C₁₇H₁₅NO₄ (P1, no. 1) / HSE06+D3 / volume 9.5 A^3/atom; vs lab value: volume = 10.02 Å³/atom (293 K, diffraction)